Simulation summary

| crystal | space group | case | lab value | method | remark | result |
|---|---|---|---|---|---|---|
| scandium iridium cobalt silicide ScIrCoSi | F$\bar{4}$3m | - | - | r2SCAN meta-GGA | - | formation energy -0.74 eV/atom |
| moganite (SiO$_{2}$) | C2/c | under uniaxial strain of +3% in the [100] direction | unstrained SiO2 (P42/mnm): optical gap 8.75 eV (single crystal, 290 K, optical absorption threshold) | DD-r2SCANH | - | calculated smallest direct gap 10.46 eV |
| CoRu2Sb | Fm-3m | - | - | r2SCAN-L | - | density of states within about 0.2 eV of the Fermi level 0.992 states/eV per atom; mean Fermi velocity 2.320 10⁵ m/s; spin polarisation near the Fermi level 10.35 %; largest spin moment on one atom 1.748 μB |
| In$_{2}$Tl$_{2}$SbTe$_{3}$ | Imm2 | - | - | PET-OMat-S (machine-learned potential) | - | volume 31.8 Å³/atom |
| Pb$_{2}$Cd$_{2}$Se$_{3}$Te | P3m1 | cell parameters taken from Cd$_{2}$Hg$_{2}$Se$_{3}$Te | - | DFT (PBEsol) | - | onset of strong absorption (10 per μm) 1.559 eV; reflectance at 589 nm 39.23 %; refractive index at 589 nm 4.063; extinction coefficient at 589 nm 1.054; refractive index at 193 nm 1.395; extinction coefficient at 193 nm 2.176 |
| C$_{12}$H$_{14}$N$_{4}$O$_{6}$Zn | P$\bar{1}$ | pressure: 1 GPa | - | HSE06+D3(BJ) | - | calculated smallest direct gap 4.117 eV |
| CsH$_{3}$Cd$_{2}$S$_{2}$O$_{10}$ | C2/m | - | - | r2SCAN meta-GGA | - | volume 13.0 Å³/atom |
| Ag-Au-Al compound AgAuAl | Cmmm | - | - | DFT (PBEsol) | - | calculated band gap 0.00 eV |
| U-Pt-Sn compound UPtSn | P$\bar{6}$2m | +1.5% strain along the [1$\bar{1}$00] axis, no transverse cell relaxation | - | HSE06 hybrid DFT | - | magnetic moment 1.04 μB/atom |
| Sn$_{4}$S$_{6}$SeTe | R3m | sheared by +3.6% between the [11$\bar{2}$0] and [0001] axes | - | PET-OMat-S (machine-learned potential) | - | energy relative to the unstrained cell 2.179 meV/atom; shear stress 0.752 GPa |
| MoCu3Co2 | P-6m2 | on the lattice of MoRu3Co2 | - | DFT-LDA | - | density of states within about 0.2 eV of the Fermi level 1.110 states/eV per atom; spin polarisation near the Fermi level -50.63 %; largest spin moment on one atom 1.619 μB; orbital moment of the most magnetic element 0.115 μB |
| strontium iridium oxide Sr$_{6}$IrO | P$\bar{3}$1m | cell parameters taken from Ba$_{6}$IrO | - | DFT-LDA | doubtful: the average over energy may be far from the value at the Fermi level itself, and can even change the other way | density of states within about 0.2 eV of the Fermi level 0.719 states/eV per atom |